Calculated properties

Q: What does r2SCAN+rVV10 give for Y2O(O2)2 (space group P1, #1)?
A: The average volume per atom is 13 Å3/atom.

Task: estimate the r2SCANh result for PbTi8Si15O48 (space group P1, #1).
Answer: average volume per atom 12 Å3/atom

Q: What does DFT-r2SCAN give for CsBaSrLaMg4Be4Al8N16 (space group I-4, #82)?
A: The average volume per atom is 12 Å3/atom.

Task: estimate the DFT-PBEsol result for La3BN3 (space group P4/mmm, #123).
Answer: average volume per atom 16 Å3/atom

Experiment gives SbF3 (Ama2) a volume of 16.76 Å³/atom (diffraction).
Task: estimate the optB86b-vdW result for SbF3 (antimony trifluoride) (space group Ama2, #40).
Answer: average volume per atom 16 Å3/atom

Q: What does r2SCAN+rVV10 give for TaSeS (space group C2)?
A: The average volume per atom is 22 Å3/atom.

Task: estimate the r2SCAN+rVV10 result for Si3SbBr (space group P3m1).
Answer: average volume per atom 26 Å3/atom

Q: What does DFT-r2SCAN give for Na3Er4Pd24GaO32 (space group Im-3, #204)?
A: The average volume per atom is 12 Å3/atom.

Task: estimate the DFT-HSE06 result for CsOH (cesium hydroxide) (space group Pnna, #52).
Answer: average volume per atom 22 Å3/atom

Task: estimate the DFT-r2SCAN result for Co4VN5 (space group I-4, #82).
Answer: average volume per atom 10 Å3/atom

Task: estimate the DFT-r2SCAN result for HfZnP2 (space group P3m1, #156).
Answer: average volume per atom 19 Å3/atom

Task: estimate the DFT (LDA) result for Sc2AsP (space group R-3m, #166).
Answer: average volume per atom 18 Å3/atom

Task: estimate the r2SCAN+rVV10 result for La3ZnAlSeS6 (space group P6_3, #173).
Answer: average volume per atom 23 Å3/atom

Task: estimate the r2SCAN+rVV10 result for Cs6ICl5 (space group P4/mmm, #123).
Answer: average volume per atom 36 Å3/atom

Q: What does r2SCAN+rVV10 give for Th5Au2Bi (space group I4/mcm, #140)?
A: The average volume per atom is 29 Å3/atom.

Q: What does DFT-r2SCAN give for Cu3POSe3 (space group Cm, #8)?
A: The average volume per atom is 19 Å3/atom.

Q: What does r2SCAN+rVV10 give for Ca3EuSe2S2 (space group I4/mmm)?
A: The average volume per atom is 25 Å3/atom.

Q: What does DFT-r2SCAN give for LiCuGaAlS4 (space group I-4)?
A: The average volume per atom is 19 Å3/atom.

Q: What does r2SCAN+rVV10 give for CaBi2O(BO3)2 (space group Pnma)?
A: The average volume per atom is 13 Å3/atom.

Task: estimate the DFT-r2SCAN result for Sr3Ca3RhPd2 (space group Pnma, #62).
Answer: average volume per atom 29 Å3/atom

Q: What does r2SCAN+rVV10 give for CaMgBe2Te4 (space group I-4, #82)?
A: The average volume per atom is 29 Å3/atom.

Task: estimate the r2SCAN+rVV10 result for Sr3Bi2O (space group Cmcm).
Answer: average volume per atom 31 Å3/atom

Task: estimate the DFT-r2SCAN result for Cs2TcO3F3 (space group P6_3mc, #186).
Answer: average volume per atom 20 Å3/atom

In experiments on SrGe2 (P-3m1), the volume is 25.11 Å³/atom (diffraction).
Q: What does DFT-r2SCAN give for SrGe2 (strontium digermanide) (space group P-3m1, #164)?
A: The average volume per atom is 25 Å3/atom.

Task: estimate the DFT-r2SCAN result for Ca2Hf3C3O2 (space group I4/mmm, #139).
Answer: average volume per atom 13 Å3/atom

Q: What does r2SCAN+rVV10 give for Y8HfN8F2 (space group C2/m)?
A: The average volume per atom is 14 Å3/atom.

Q: What does DFT-r2SCAN give for Mn2TiO6 (space group Pnnm)?
A: The average volume per atom is 10 Å3/atom.

Q: What does DFT (LDA) give for Rh3Sn4Sb3O20 (space group Cmm2)?
A: The average volume per atom is 11 Å3/atom.

Q: What does DFT-r2SCAN give for Ni9Cu3O (space group P-31m, #162)?
A: The average volume per atom is 11 Å3/atom.

Q: What does DFT-r2SCAN give for La2Ru3Ge5 (space group Ibam, #72)?
A: The average volume per atom is 19 Å3/atom.

Task: estimate the HSEsol result for Ag5CdBeAl5Te12 (space group C2, #5).
Answer: average volume per atom 29 Å3/atom

Q: What does DFT-r2SCAN give for Y3NiSi3 (space group Imm2, #44)?
A: The average volume per atom is 20 Å3/atom.